* ReTe2 (R3m): LAK density of states within about 0.2 eV of the Fermi level 0.650 states/eV per atom, mean Fermi velocity 3.106 10⁵ m/s
* NbMoN<sub>2</sub> (P-3m1): PW91 density of states within about 0.2 eV of the Fermi level 0.400 states/eV per atom
* GaS (P63/mmc), started as wurtzite: LDA density of states within about 0.2 eV of the Fermi level 0.377 states/eV per atom, mean Fermi velocity 6.621 10⁵ m/s
* CrTiCN (R3m): PBEsol (remark: not the ground state) density of states within about 0.2 eV of the Fermi level 0.754 states/eV per atom, mean Fermi velocity 2.348 10⁵ m/s, spin polarisation near the Fermi level 42.49 %, largest spin moment on one atom 1.608 μB
* TaMoS<sub>4</sub>, 2D sheet: r2SCAN+rVV10 density of states within about 0.2 eV of the Fermi level 0.403 states/eV per atom
* Pt<sub>6</sub>PbSb (P4/mmm), +0.75% [110] uniaxial strain: RPBE (remark: doubtful) density of states within about 0.2 eV of the Fermi level 0.552 states/eV per atom
* Nb<sub>2</sub>MoS<sub>5</sub>Se, 2D sheet: GFN1-xTB (tight binding) density of states within about 0.2 eV of the Fermi level 1.044 states/eV per atom
* L12 YPt<sub>3</sub> (Pm-3m): PBEsol density of states within about 0.2 eV of the Fermi level 0.665 states/eV per atom, mean Fermi velocity 4.134 10⁵ m/s, Drude plasma energy (mean over directions) 4.987 eV, resistivity times mean free path, ρλ (mean over directions) 10.05 10⁻¹⁶ Ω m²
* Hf<sub>2</sub>SiRuN<sub>4</sub> (Pmmm): PBE density of states within about 0.2 eV of the Fermi level 0.406 states/eV per atom, spin polarisation near the Fermi level -11.51 %, largest spin moment on one atom 0.634 μB
* BC<sub>2</sub>As (Pmm2), under biaxial strain of +2% in the (100) plane, other dimensions fixed: PBEsol density of states within about 0.2 eV of the Fermi level 0.028 states/eV per atom, energy relative to the unstrained cell 14.30 meV/atom, mean in-plane stress, positive in tension 12.04 GPa
* Ru2Ni (Fm-3m): RPBE density of states within about 0.2 eV of the Fermi level 1.756 states/eV per atom, mean Fermi velocity 3.240 10⁵ m/s
* Fe<sub>2</sub>Co<sub>2</sub>PtAu<sub>3</sub> (P4mm), in the Fe<sub>2</sub>Co<sub>2</sub>PtNi<sub>3</sub> lattice: PBE density of states within about 0.2 eV of the Fermi level 0.671 states/eV per atom, spin polarisation near the Fermi level -54.41 %, largest spin moment on one atom 2.678 μB
* ScHfMn<sub>4</sub> (F-43m): PBE density of states within about 0.2 eV of the Fermi level 1.078 states/eV per atom, spin polarisation near the Fermi level 45.59 %, largest spin moment on one atom 0.703 μB
* ZrReS<sub>3</sub>Te (P3m1), under biaxial strain of +2.4% in the (0001) plane, other dimensions fixed: r2SCAN density of states within about 0.2 eV of the Fermi level 0.629 states/eV per atom
* RuCoNiGe<sub>6</sub> (P3m1): PBE density of states within about 0.2 eV of the Fermi level 0.434 states/eV per atom
* AgTe<sub>2</sub>Se (I4/mmm), -3% [001] uniaxial strain: r2SCAN density of states within about 0.2 eV of the Fermi level 0.499 states/eV per atom, mean Fermi velocity 7.515 10⁵ m/s, uniaxial stress, positive in tension -2.088 GPa
* rock-salt InSb (Fm-3m), +0.5% uniaxial strain along [111]: r2SCAN (remark: doubtful: the k-mesh, or the interpolation on it, may be too coarse) density of states within about 0.2 eV of the Fermi level 0.608 states/eV per atom, mean Fermi velocity 9.779 10⁵ m/s
* GaAlNSb (R3m): PBE (remark: doubtful) density of states within about 0.2 eV of the Fermi level 0.250 states/eV per atom, mean Fermi velocity 8.847 10⁵ m/s
* barium monosilicide (Cmcm), -3% (001) biaxial strain: PBEsol (remark: doubtful) density of states within about 0.2 eV of the Fermi level 0.262 states/eV per atom, mean Fermi velocity 2.793 10⁵ m/s
* β-lithium aluminide: r2SCAN density of states within about 0.2 eV of the Fermi level 0.121 states/eV per atom, melting point 974.6 K [lab value: melting point = 718 °C, or 991 K]
* MoAg (P4/mmm), +2.4% biaxial strain in the (001) plane, other dimensions held: r2SCAN+rVV10 density of states within about 0.2 eV of the Fermi level 0.738 states/eV per atom, mean Fermi velocity 5.756 10⁵ m/s
* PtGa<sub>2</sub> (Fm-3m), in the PtSn<sub>2</sub> lattice: SCAN density of states within about 0.2 eV of the Fermi level 0.470 states/eV per atom, mean Fermi velocity 8.235 10⁵ m/s
* LiMgIn<sub>2</sub> (F-43m), external pressure of 1.5 GPa: optB88-vdW density of states within about 0.2 eV of the Fermi level 0.491 states/eV per atom, mean Fermi velocity 9.446 10⁵ m/s
* Na<sub>2</sub>NF (P-6m2), external pressure of 5 GPa: PBE density of states within about 0.2 eV of the Fermi level 0.254 states/eV per atom
* HfZrNO (R3m): PBEsol density of states within about 0.2 eV of the Fermi level 0.370 states/eV per atom, mean Fermi velocity 7.051 10⁵ m/s
* Ni3Si5Sb (P3m1), on the lattice of Ni3Si5As: PBEsol density of states within about 0.2 eV of the Fermi level 0.258 states/eV per atom
* SnSi<sub>3</sub>CGe<sub>3</sub> (Cm), +1.5% (010) biaxial strain: GFN1-xTB (tight binding) density of states within about 0.2 eV of the Fermi level 0.135 states/eV per atom, energy relative to the unstrained cell 4.369 meV/atom, mean in-plane stress, positive in tension 2.239 GPa
* AuCuAl<sub>4</sub> (I422), +1% [001] uniaxial strain: PBE density of states within about 0.2 eV of the Fermi level 0.346 states/eV per atom
* nickel disilicide (Fm-3m), external pressure of 4 GPa: PBE density of states within about 0.2 eV of the Fermi level 0.297 states/eV per atom, mean Fermi velocity 6.712 10⁵ m/s, Drude plasma energy (mean over directions) 5.624 eV, resistivity times mean free path, ρλ (mean over directions) 12.62 10⁻¹⁶ Ω m² [lab value: NiSi2 (Fm-3m) at ambient pressure: plasma energy = 4.6 eV (Drude fit to optical constants)]
* SrTaNb<sub>2</sub>O<sub>6</sub> (Amm2), under biaxial strain of -3% in the (100) plane, other dimensions fixed: PBEsol density of states within about 0.2 eV of the Fermi level 0.402 states/eV per atom
* KMnO2 (#82), lattice fixed to that of KCoO2: LDA (remark: doubtful) density of states within about 0.2 eV of the Fermi level 0.493 states/eV per atom
* HfTaNb<sub>2</sub>N<sub>4</sub> (P2/m): PBE density of states within about 0.2 eV of the Fermi level 0.405 states/eV per atom